Calculated properties

formula, space group, case, method, remark, top optical phonon [cm⁻¹], experiment
HgNbRh2, "I4/mmm, #139", "(001) biaxial strain, ε = -2%", SevenNet-l3i5 (machine-learned potential), without LO-TO splitting, 174, -
H6RuSrZn, "R3m, #160", same cell size and shape as SrRuCdH6, PET-OMat-S+D3(BJ) (machine-learned potential), without LO-TO splitting, 1836, -
Br4Cs2Pb, "C2/m, #12", "(010) biaxial strain, ε = +1%", r²SCAN, without LO-TO splitting, 123, -
Co4ScZr, "F-43m, #216", -, PET-OMat-S (machine-learned potential), without LO-TO splitting, 306, -
PdPtS2, "Pmmm, #47", -, GGA-PBEsol, without LO-TO splitting, 444, -
Cu2Sb2Th, "P-3m1, #164", same cell size and shape as Na2ThSb2, PET-OMat-S (machine-learned potential), without LO-TO splitting, 138, -
GeIn2O6Zn, "P-3m1, #164", -, rVV10, without LO-TO splitting, 623, -
Co4Al3Ge, P4/mmm, -2% biaxial strain in the (001) plane, MACE-MPA-0 (machine-learned potential), without LO-TO splitting, 377, -
CsK2I3, P-3m1, -, HSE06, without LO-TO splitting, 119, -
InO4W, "Cmmm, #65", "+3% (001) biaxial strain, out-of-plane dimension fixed", GGA-PBEsol, without LO-TO splitting, 680, -
Ir2VZn, "P4/mmm, #123", -, GGA-PBEsol, without LO-TO splitting, 292, -
MoP3TaW, "R3, #146", -, HSE06, without LO-TO splitting, 419, -
wurtzite CdTe, P63mc, at 2 GPa, r²SCAN, without LO-TO splitting, 155, CdTe (F-43m) at ambient pressure: highest zone-centre phonon = 141 cm⁻¹ (Raman scattering)
Fe2Ni3Ag, P4/mmm, -, r²SCAN, doubtful: it relaxed to a cell whose proportions differ from the given one's by over 8%; without LO-TO splitting, 269, -
ordered Sr0.5Ca0.5HfO3, "Pmc21, #26", -, GGA-PBEsol, without LO-TO splitting, 789, -
MgCdSnS3, P3m1, -, HSE06, without LO-TO splitting, 300, -
AuS2Sc, "P3m1, #156", -, GGA-PBEsol, without LO-TO splitting, 371, -
Ag2CuO6Pd3, "P2/m, #10", -, SevenNet-0 (machine-learned potential), without LO-TO splitting, 499, -
Ba2GeO4, I4/mmm, +2% uniaxial strain along [001], MACE-MPA-0 (machine-learned potential), without LO-TO splitting, 485, -
massicot (OPb), -, "(100) biaxial strain, ε = +1%", rVV10, without LO-TO splitting, 392, -
Ga2S2Te, I41md, "+3% uniaxial strain along [100], other dimensions held", r²SCAN, without LO-TO splitting, 377, -
CGe3Si4, "P-4m2, #115", -, HSE12, without LO-TO splitting, 603, -
HfO4Ta, "I41md, #109", -, r²SCAN, without LO-TO splitting, 687, -
AgF, "P63/mmc, #194", -, WC, without LO-TO splitting, 345, -